Calculated properties

## Hg4SF2 (space group Fmm2)
r²SCAN+D4 results
crystallographic density D_x: 9.88 g/cm³

## AlB2-type uranium diboride
DFT (PBE) results
crystallographic density D_x: 13.02 g/cm³
E_hull (compound itself excluded from the hull): -162 meV per atom
E_coh: 6.85 eV per atom
DOS at the Fermi level: 0.83 per eV per atom
experimental value: density 12.69 g/cm³ (hexagonal, theoretical (X-ray) density), cohesive energy 430.3 kcal/mol (derived from the formation enthalpy)

## SrCaCo2N2 (space group Pmmm)
r2SCAN meta-GGA results
E_form: -0.64 eV per atom

## MnBe2P2 (space group Ibam)
r²SCAN+rVV10 results
average volume per atom: 15.3 Å^3/atom

## beta-lutetium borate
r²SCAN0 results
E_form: -3.39 eV per atom

## La3Fe4O12 (space group Pmm2)
r²SCAN+U results
average volume per atom: 12.0 Å^3/atom

## Eu6N3Br2F (space group P-3m1)
r2SCAN meta-GGA results
remark: the magnetic order is undecided
maximum local magnetic moment: 6.67 Bohr magnetons
spontaneous magnetization: 1.97 T
absolute DOS spin polarization at E_F: 100 %
energetic preference for ferromagnetism over the lowest-lying alternative ordering: 0.0 meV per magnetic atom

## orthorhombic calcium chloride (space group Pnnm)
r2SCAN meta-GGA results
average volume per atom: 28.1 Å^3/atom
experimental value: volume 28.09 Å³/atom (diffraction)